First-principles data

According to HISS, a V$_{\mathrm{La}}$ (q = 0) center (site 2 of 3) in La$_{5}$Ti$_{2}$O$_{12}$ in C2/m (38-atom supercell) has an average DOS within approximately ±0.4 eV of the Fermi level of 0.537 states/eV per atom.
According to SevenNet-l3i5 (machine-learned potential), Sc6AlGaO2 in Fmmm has a ΔE$_{f}$ of -1.44 eV per atom.
According to PBEsol, CdHg$_{4}$Se$_{4}$Te in I$\bar{4}$m2 has a lowest ω$_{opt}$(Γ) (< 0 if imaginary) of 14.85 cm^-1.
According to r2SCAN, Pu$_{4}$Sb$_{3}$P in Pm$\bar{3}$m has a calculated VBM–CBM gap of 0.00 eV.
According to r2SCAN, ZnCr$_{2}$SnO$_{6}$ in R3 has a cell length a of 5.137 Å and a c-axis lattice parameter of 13.73 Å.
Measurements on ZrSe2 (P-3m1) find an electron affinity of 5.02 eV ((001) face, photoemission threshold minus known band gap). At the vdW-DF-cx level, a sheet of ZrSe2 in R-3m (2 layers) shows an electron affinity of 5.23 eV.
At the r2SCAN level, PtCuTe$_{4}$ in P2/m shows an average DOS within approximately ±0.4 eV of the Fermi level of 0.481 states/eV per atom.
At the r²SCAN+D3(BJ)-ATM+SOC level, LaYInGa in P4mm shows an average DOS within approximately ±0.4 eV of the Fermi level of 0.555 states/eV per atom.
According to HSE06, the (100) surface of Cd2ZnTe3 in C2 (20.2 Å film) has a calculated VBM–CBM gap of 1.96 eV.
At the HSE06+SOC level, Ga3AlBAs5 in Cm shows a calculated largest eigenvalue gap in the neighborhood of the Fermi level of 1.374 eV and a calculated HOMO-LUMO energy gap ΔE$_{HL}$ of 1.374 eV.
According to HSE06, YAgOSe in R$\bar{3}$m has a V/N of 18.6 Å3/atom.
At the HSE06 level, the (100) surface plane of ZrSbSe in Immm (d$_{slab}$ = 9.4 Å) shows a work function of 4.01 eV.